Sr3Co2O6 [R-3c] by r²SCAN+rVV10 (remark: the magnetic order is undecided) -> net magnetic moment μ 0.0 μB per atom [experiment: saturation moment per atom = 0.4091 μB (powder, in a saturating field, SQUID magnetometry)]
Zn16Si16Sb31N [C2] by HSEsol -> net magnetic moment μ 0.0 μB per atom